[DFT-r2SCAN] In4BSc3N8 in P3m1, #156: calculated E_gap = 0.66 eV
[PET-OMat-S+D3(BJ) (machine-learned potential)] ZnCdMgS3 in P3m1, #156, +1.2% (0001) biaxial strain: cell volume per atom = 22.6 Å3/atom
[HSE06@PBE] BiSbTe3, sheet, +1.5% biaxial strain in its plane: IP = 5.42 eV
[MACE-MPA-0 (machine-learned potential)] NbGeO4 in P2/c, #13 (remark: without LO-TO splitting): maximum zone-center phonon frequency (no LO-TO splitting) = 579 cm-1
[PW91] ordered Hg0.2Zn0.8S in R3m, #160: electron effective mass = 0.14 m_e
[DFT-r2SCAN] KAg2BN2 in I4/mmm: formation enthalpy = -0.02 eV per atom
[DFT-PBEsol] MnSi in Pm-3m: formation enthalpy = -0.43 eV per atom [lab value: MnSi (P213): formation enthalpy -60.7 kJ/mol, or -0.315 eV/atom (298 K)]
[DFT-PBEsol] baddeleyite (zirconium dioxide): calculated E_gap = 3.56 eV [lab value: band gap 5.5 eV]